## VW2Si6 in Immm, at 4 GPa
PET-OMAD-S (machine-learned potential) results
cell volume per atom: 13 Å^3/atom

## Cd4MgHgSe4Te2 in Pmm2, at 4.5 GPa
r2SCAN0+SOC results
cell volume per atom: 28 Å^3/atom

## ordered InAs0.2Sb0.8 in R3m, +3% biaxial strain in the (0001) plane
r²SCAN results
cell volume per atom: 35 Å^3/atom

## P2S3 in P21/m
r2SCAN+D3(BJ) results
cell volume per atom: 20 Å^3/atom

## ordered K0.5Na0.5TaO3 in Amm2, +1.5% biaxial strain in the (001) plane
GGA-PBEsol results
cell volume per atom: 13 Å^3/atom

## full-Heusler LuNi2Sn
GGA-PBEsol results
cell volume per atom: 16 Å^3/atom
experiment: volume 15.97 Å³/atom (diffraction)

## CuGeO3 in R3c
SevenNet-l3i5 (machine-learned potential) results
cell volume per atom: 10 Å^3/atom
experiment: CuGeO3 (Pmma): volume 11.98 Å³/atom (diffraction)

## Zr2BAs in Cmcm
HSE results
cell volume per atom: 17 Å^3/atom

## CsNbO3 in R3m
GGA-PBEsol results
cell volume per atom: 15 Å^3/atom
experiment: CsNbO3 (P21/c): volume 18.67 Å³/atom (diffraction)

## Ag6SbPS6 in R3
MACE-MPA-0 (machine-learned potential) results
cell volume per atom: 23 Å^3/atom

## Pt5NiZn4 in P4/mmm
GGA-PBEsol results
cell volume per atom: 14 Å^3/atom

## Rh5Zn4Al in P4/mmm
r2SCAN+SOC results
cell volume per atom: 13 Å^3/atom

## Eu2H3Cl in P-3m1
HISS results
cell volume per atom: 16 Å^3/atom

## Pd4CoNiIn6 in I4/mmm
SevenNet-0 (machine-learned potential) results
cell volume per atom: 17 Å^3/atom

## SiCP2 in Pmn21
r2SCAN+D3(BJ) results
cell volume per atom: 15 Å^3/atom

## BaNiO3-type BaTiSe3
rMS-RPBEl results
cell volume per atom: 27 Å^3/atom